Computed values

## Ag2Ga2SeS3 in P1, biaxially strained by +2.4% in the (001) plane
DFT-PBEsol results
lattice constant a: 6.901 Å
lattice constant b: 6.963 Å
lattice constant c: 7.783 Å
density: 4.924 g/cm³
mean distance to the nearest neighbour: 2.352 Å
shortest distance from Ga to its first shell of neighbours: 2.180 Å

## Ir2Ni6GeSi7 in Pm, biaxially strained by -1% in the (001) plane
DFT-r2SCAN results
lattice constant a: 5.145 Å
lattice constant b: 3.379 Å
lattice constant c: 11.64 Å
density: 8.252 g/cm³
mean distance to the nearest neighbour: 2.306 Å
shortest distance from Ir to its first shell of neighbours: 2.326 Å

## TiHfCN in Cm, +1.5% uniaxial strain along [010]
PET-OMAD-S (machine-learned potential) results
volume: 10.8 Å³ per atom

## Ge2SbSe2I3 in Cmcm
rev-vdW-DF2 results
formation energy: -0.38 eV per atom

## L21 Ni2CuSn
DFT-PBEsol results
density of states within about 0.2 eV of the Fermi level: 0.541 states/eV per atom
mean Fermi velocity: 6.201 10⁵ m/s
elastic constant C11: 170.5 GPa
elastic constant C12: 173.8 GPa
elastic constant C44: 99.09 GPa

## Tl4Ga4SSe7 in Pm, +3% equibiaxial strain in (001), other strain components zero
vdW-DF-C09 results
energy relative to the unstrained cell: 12.57 meV/atom
mean in-plane stress, positive in tension: 2.238 GPa

## ordered PdGe0.5Si0.5 in Cm
DFT (LDA) results
volume: 14.8 Å³ per atom

## ZrSiC2 in P3m1
LAK results
hole mass (harmonic mean over directions): 0.821 m_e

## B4N3Sb in Imm2
MACE-MPA-0 (machine-learned potential) results
remark: doubtful: it includes the strain energy of another functional's geometry
formation energy: -0.07 eV per atom

## ordered Sn0.1Si0.4Ge0.5 in I-4
PET-OMat-S (machine-learned potential) results
bulk modulus: 65 GPa

## AgNaO in P4/mmm
DFT-r2SCAN results
volume: 15.3 Å³ per atom
experiment: AgNaO (I-4m2): volume = 17.37 Å³/atom (diffraction)

## simple cubic germanium
DFT-PBE results
elastic constant C44: 11.56 GPa
Poisson's ratio (Hill average): 0.345
longitudinal speed of sound in a polycrystal: 4.065 km/s
transverse speed of sound in a polycrystal: 1.976 km/s
elastic Debye temperature: 244.1 K
experiment: Ge (Fd-3m): Poisson's ratio = 0.27 (298 K), transverse speed of sound = 3.26 km/s, Debye temperature = 375 K (0 K, from elastic constants); Ge (cubic, Fd-3m): longitudinal speed of sound = 5.295 km/s (0 K)

## Al4TeSe2S in P3m1
SevenNet-l3i5+D3(BJ) (machine-learned potential) results
shear modulus (Hill average): 11.51 GPa
Young's modulus (Hill average): 29.56 GPa
elastic constant C11: 68.94 GPa
elastic constant C12: 23.31 GPa
elastic constant C13: 7.26 GPa
elastic constant C33: 24.64 GPa

## WMoN2 in P-3m1, -2% biaxial strain in the (11-20) plane
DFT-PBEsol results
calculated band gap: 0.00 eV

## W2CoPt intermetallic in Pmm2, at a pressure of 2 GPa
EAM (force field) results
volume: 15.2 Å³ per atom

## Ga2Al3P3As2 in Imm2
rSCAN results
calculated smallest direct gap: 1.932 eV

## vanadium platinum selenide VPtSe4 in C2/m
optB88-vdW results
remark: doubtful: it includes the strain energy of another functional's geometry
formation energy: -0.45 eV per atom

## Li3Ag3SbAs in P3m1
DFT-PBEsol results
volume: 18.4 Å³ per atom

## H2Mg2SiO5 in Imm2
MACE-MPA-0 (machine-learned potential) results
formation energy: -2.42 eV per atom

## Li2Na3Ag3Se4 in Cm
HSE06@PBE results
calculated smallest direct gap: 1.080 eV

## aluminium diboride (AlB2) in P6/mmm, +2.25% equibiaxial strain in (10-10), other strain components zero
WC results
remark: without LO-TO splitting
highest zone-center phonon frequency: 978 cm⁻¹
experiment: unstrained AlB2 (hexagonal AlB2-type, P6/mmm): highest zone-centre phonon = 980 cm⁻¹ (Raman scattering)

## ordered Cu3Sn0.5Si0.5 in Pmm2
optB88-vdW results
volume: 14.0 Å³ per atom

## ordered Ge0.5Si0.5C in P3m1, biaxially strained by +3.6% in the (11-20) plane
DFT-r2SCAN results
lowest optical phonon at the zone centre (negative if imaginary): 211.5 cm⁻¹

## Cs3KMn2F12 in P-4m2
DFT-r2SCAN results
net magnetic moment: 0.33 μB per atom

## ordered Ge0.2Si0.8C in P3m1
PET-OMAD-S (machine-learned potential) results
remark: without LO-TO splitting
highest zone-center phonon frequency: 893 cm⁻¹

## NaMnBi intermetallic in P4/nmm, biaxially strained by +1.5% in the (110) plane
DFT-PBE results
remark: doubtful: the result may have an error that comes from the set-up or the analysis
mean electron effective mass: 1.31 electron masses

## ZrGe3Si2N8 in C2, biaxially strained by -3% in the (001) plane
DFT-PBEsol results
volume: 10.7 Å³ per atom

## manganese monotelluride (MnTe) in P63/mmc
DFT-PBEsol results
remark: doubtful
lattice constant c: 6.189 Å
longest distance from Mn to its first shell of neighbours: 3.095 Å
experiment: a = 4.13, c = 6.672 Å (α, NiAs type, 175 K)

## ordered CdSe0.2Te0.8 in R3m
Stillinger-Weber (force field) results
shear modulus (Hill average): 21.52 GPa
Young's modulus (Hill average): 55.62 GPa
elastic constant C11: 75.47 GPa
elastic constant C12: 30.52 GPa
elastic constant C13: 27.69 GPa
elastic constant C33: 78.50 GPa

## HfZrN2Cl2, 2D form
DFT-PBE results
remark: doubtful
electron affinity: 4.66 eV

## Mo3Ag intermetallic in Pm-3m
DFT (LDA) results
density of states within about 0.2 eV of the Fermi level: 0.598 states/eV per atom
mean Fermi velocity: 6.422 10⁵ m/s

## ordered Hf0.5Zr0.5S2 in P-4m2
DFT-HSE06 results
calculated smallest direct gap: 1.681 eV